First-principles data

## Ga₃InP₃Sb (112̄0) surface (P3m1), 10.1 Å thick film
DFT-PBEsol results
valence band maximum below the vacuum level: 4.88 eV

## cubic cesium cadmium trichloride (Pm3̄m)
LAK results
computed VBM–CBM gap: 2.86 eV
measured: CsCdCl3 (P63/mmc): optical gap 4.75 eV (optical absorption)

## Au2CuSn3 (C2/m), (100) surface, 6.5 Å film
DFT-HSE06 results
computed VBM–CBM gap: 0.00 eV

## AlGa₂P₂Sb (Cm)
DFT-HSE06 results
formation energy from the elements: -0.43 eV/atom

## Hf₄BaS₈ (R3̄m), neutral Hf vacancy (site 2 of 2), calculated in a cell of 26 atoms
r2SCAN+SOC results
electronic DOS in a window of about ±0.4 eV centered on the Fermi energy: 0.357 states/eV per atom

## GaInP₂ (P4̄m2), substitutional Te on the P site (next to 4 In), 1 of 12 replaced
OFR2 results
remark: doubtful: it includes the strain energy of another functional's geometry
energy of substitution: 1.22 eV

## Pb5Sn3SSe7 (Pm)
DFT-HSE06 results
computed widest DOS gap near the Fermi level EF: 0.441 eV
computed energy gap between occupied and unoccupied states: 0.441 eV

## Cd₄MgTe₅ (R3m)
MACE-MPA-0+D3(BJ) (machine-learned potential) results
atomic volume: 34.7 Å^3/atom

## beta-niobium hemicarbide (P3̄1m), substitutional W on the Nb site, 1 of 18 replaced
mBEEF results
electronic DOS in a window of about ±0.4 eV centered on the Fermi energy: 0.417 states/eV per atom

## V5S4 (I4/m), (101) surface, 5.9 Å film
DFT-PBEsol results
work function: 3.84 eV

## copper(I) tetracyanoborate (P4̄3m), substitutional Al on the N site, 1 of 16 replaced
r2SCAN+rVV10 results
net magnetic moment of the simulation cell (spin only): 2 μ_B
largest atomic spin magnetic moment: 0.777 μ_B

## BiCu₂YO₂Se₂ (P4mm), substitutional La on the Y site, 1 of 4 replaced
DD-PBE0 results
computed widest DOS gap near the Fermi level EF: 1.042 eV
computed energy gap between occupied and unoccupied states: 1.042 eV

## Sc₄C₂F (R3̄m)
DFT-HSE06 results
electronic DOS in a window of about ±0.2 eV centered on the Fermi energy: 0.436 states/eV per atom

## CuV₉ (Cmmm)
DFT-PBEsol results
remark: without LO-TO splitting
highest phonon wavenumber at q = 0 (without LO–TO splitting): 268 cm-1

## PbAuNaTe₂ (P1̄)
DFT-r2SCAN results
computed widest DOS gap near the Fermi level EF: 1.290 eV
computed energy gap between occupied and unoccupied states: 1.290 eV

## BeZnS2 (Pmn21), (110) surface, 9.7 Å film
DFT-r2SCAN results
EA: 3.39 eV

## SrSi₇P₁₀ (P1), substitutional Te on the P site (site 10 of 10), doped with 2.5% tellurium
DFT-HSE06 results
computed widest DOS gap near the Fermi level EF: 1.233 eV
computed energy gap between occupied and unoccupied states: 0.000 eV

## Al₂GaInO₆ (R3m), substitutional Ge on the Ga site, 1 of 4 replaced
DFT-HSE06 results
computed widest DOS gap near the Fermi level EF: 3.296 eV
computed energy gap between occupied and unoccupied states: 0.000 eV

## InAg₂ (010) surface (Pnma), 4.2 Å thick film
DFT-r2SCAN results
remark: doubtful
electronic DOS in a window of about ±0.2 eV centered on the Fermi energy: 0.261 states/eV per atom

## Sn₂CaTe₃ (101̄0) surface (P3̄m1), 3.9 Å thick film
DFT-HSE06 results
computed VBM–CBM gap: 0.94 eV

## scheelite-type potassium tetraoxoruthenate(VII), substitutional Cs on the K site, 1 of 4 replaced
DFT-HSE06 results
remark: doubtful: it includes the strain energy of another functional's geometry
energy of substitution: 0.09 eV

## In₂TeMoO₈ (100) surface (Cmmm), 10.1 Å thick film
r2SCAN+SOC results
computed VBM–CBM gap: 0.00 eV

## PtCo₅Fe₃ (Imm2)
EAM (force field) results
VRH shear modulus G: 41.19 GPa
Hill-averaged Young's modulus: 114.2 GPa
highest Gamma-point phonon wavenumber of the calculated cell: 272.0 cm-1
Poisson's ratio (Hill): 0.386
polycrystalline longitudinal elastic wave velocity vl: 4.583 km s⁻¹
transverse sound velocity vt of the polycrystalline aggregate: 1.972 km s⁻¹

## Zn₂Pd₅Mg (100) surface (I4/mmm), 8.2 Å thick film
DFT-r2SCAN results
surface energy σ: 1.50 J m⁻²